Crystal & Symmetry & Case & Functional & Remark & Result & expt. \\
\hline
RbO & Immm & - & PBEsol & - & calculated energy gap 1.83 eV & - \\
BiSbTe$_{3}$ & No. 160 & 2D form, 3L & PBE+D3 & doubtful & electron affinity (EA) 4.35 eV & - \\
ordered In$_{0.5}$Al$_{1.5}$O$_{3}$ & No. 8 & - & PBEsol & - & lattice constant a 11.05 angstrom; cell length b 2.971 angstrom; c lattice constant 6.338 angstrom & - \\
Hg$_{4}$SeTe$_{4}$Zn & No. 160 & - & r2SCAN & doubtful: it includes the strain energy of another functional's geometry & ΔH$_{f}$ -0.26 eV per atom & - \\
GaIn$_{2}$Sb$_{3}$(010) slab & No. 44 & film thickness 20.3 Å & LDA & - & ionization energy 4.62 eV & - \\
B1 lithium fluoride(110) slab & - & film thickness 7.2 Å & PBE+D3(BJ) & - & electron affinity (EA) 1.11 eV & LiF (Fm-3m): electron affinity = 1 eV (nanostructure, 15 nm nanocrystalline film on Si(001), not epitaxial, (e) \\
CsMoO$_{8}$ScW & No. 156 & - & r2SCAN & doubtful & direction-averaged hole mass m$_{h}$ (harmonic mean) 3.382 mₑ & - \\
Br$_{3}$CsCu$_{2}$ & No. 63 & neutral Cu-on-Br antisite defect (4-fold site), calculated in a cell of 24 atoms & PBE & - & average outward displacement of the defect's nearest neighbors -0.424 angstrom; maximum host-atom displacement Δr$_{max}$ 0.520 angstrom & - \\
ordered Mg$_{0.5}$Zn$_{0.5}$F$_{2}$(100) slab & No. 113 & film thickness 4.7 Å & PBEsol & - & ionization energy 8.56 eV & - \\
vacancy-ordered double perovskite cesium tellurium iodide(111) slab & - & film thickness 20.1 Å & r2SCAN & - & calculated energy gap 1.57 eV & bulk Cs2TeI6 (Fm-3m): optical gap = 1.59 eV (approximate, UV-visible diffuse reflectance) \\
Sn5Si7 & P3m1 & neutral F interstitial, 36-atom cell & PBE & - & calculated energy gap between occupied and unoccupied states 0.000 eV & - \\
GeMgO$_{6}$SnZn & No. 146 & - & HSE06@PBE & - & calculated energy gap 4.22 eV & - \\
ordered Hf$_{0.5}$Zr$_{0.5}$O$_{2}$(100) slab & No. 59 & film thickness 7.1 Å & PBE & - & calculated energy gap 3.57 eV & - \\
Pb$_{3}$Se$_{2}$Te(010) slab & No. 15 & film thickness 13.2 Å & AM05 & doubtful: it includes the strain energy of another functional's geometry & surface energy per unit area 0.31 J m-2 & - \\
ordered Mo$_{0.5}$W$_{0.5}$O$_{3}$ & No. 99 & - & CHGNet 0.3.0 (machine-learned potential) & doubtful: the cell and its end members may not have kept one structure & ΔE$_{mix}$ vs. P4/nmm WO$_{3}$ and P4/nmm MoO$_{3}$ 1.368 meV atom⁻¹ & - \\
In2CS & P3m1 & (11-20) surface, 7.6 Å film & HSE03 & - & calculated energy gap 1.00 eV & - \\
hexagonal iron telluride(11$\bar{2}$0) slab & - & film thickness 8.0 Å & r2SCAN & doubtful: it includes the strain energy of another functional's geometry & surface energy per unit area 0.69 J m-2 & - \\
Ga$_{2}$S$_{2}$Te(100) slab & No. 109 & film thickness 7.2 Å & PET-MAD-S 1.6 (machine-learned potential) & - & surface energy per unit area 0.52 J m-2 & - \\
SnGe2Si3N8 & C2 & neutral N vacancy (site 3 of 4), 28-atom cell, from the pure elements & MACE-MPA-0 (machine-learned potential) & - & energy of formation 1.55 eV & - \\
CoO$_{2}$Pt delafossite & - & N substituting for O, x_N = 25% & PBEsol & - & total magnetization of the cell 0.625 μ_B; largest local magnetic moment (spin contribution) 0.394 μ_B & - \\
ordered In$_{0.5}$Ga$_{0.5}$Se & - & neutral Se vacancy (next to 1 Ga and 2 In) in a sheet, calculated in a cell of 48 atoms & LDA & doubtful & ionization energy 5.46 eV & - \\
AgCuSn(001) slab & No. 139 & film thickness 6.4 Å & r2SCAN & doubtful: the k-mesh, or the interpolation on it, may be too coarse & density of electronic states g(E) within roughly 0.2 eV on either side of the Fermi level 0.222 states/eV per atom & - \\
AgCr$_{2}$KO$_{8}$Rb$_{2}$ & No. 164 & - & MACE-MPA-0 (machine-learned potential) & - & ΔE$_{mix}$ vs. P$\bar{3}$m1 K$_{3}$AgCr$_{2}$O$_{8}$ and P$\bar{3}$m1 Rb$_{3}$AgCr$_{2}$O$_{8}$ 6.599 meV atom⁻¹ & - \\
Ge$_{4}$O$_{16}$Si$_{2}$SnZr & No. 8 & - & LDA & - & calculated energy gap 2.09 eV & - \\
Cd$_{3}$HgSSe$_{3}$ & No. 6 & - & Stillinger-Weber (force field) & - & VRH shear modulus G 29.84 GPa; E$_{Hill}$ 75.78 GPa; highest Γ-point phonon frequency of the simulation cell 353.3 1/cm; ΔE$_{mix}$ vs. Pm Cd$_{3}$HgSe$_{4}$ and Pm Cd$_{3}$HgS$_{4}$ 6.166 meV atom⁻¹ & - \\
ordered AlAs$_{0.25}$P$_{0.75}$ & No. 215 & - & PBE & - & average electron effective mass 0.30 mₑ & - \\
Pd4GeSi3 & Pm & under -3% of biaxial strain in the (010) plane (on the ordered crystal's own axes) & PBEsol & - & density of electronic states g(E) within roughly 0.4 eV on either side of the Fermi level 0.268 states/eV per atom & - \\
nickel monosilicide & No. 59 & - & PBEsol & - & lattice constant a 2.966 angstrom; cell length b 3.253 angstrom; c lattice constant 4.686 angstrom & a = 3.027 Å (powder XRD, on the paper's own axes) \\
LiNaS$_{4}$Y$_{2}$ & No. 12 & - & PBEsol & - & static ε$_{r}$ 17.2 & - \\
monoclinic ClKO$_{3}$(010) slab & - & film thickness 16.8 Å & HSE06@PBE & - & calculated energy gap 6.92 eV & bulk ClKO3 (P21/m): band gap = 8.0 eV (reflection and photoemission yield spectra) \\
Ni$_{2}$RuSi$_{6}$ & No. 139 & - & PET-OMat-S (machine-learned potential) & - & VRH shear modulus G 36.22 GPa; E$_{Hill}$ 100.8 GPa; c$_{11}$ 207.2 GPa; c$_{12}$ 109.8 GPa; c$_{13}$ 141.2 GPa; c$_{33}$ 196.2 GPa & - \\
Al$_{3}$Cu$_{2}$Ir & No. 12 & Cd substituting for Al (14-fold site), 1-in-12 replacement & LDA & doubtful: it includes the strain energy of another functional's geometry & energy of substitution 0.80 eV & - \\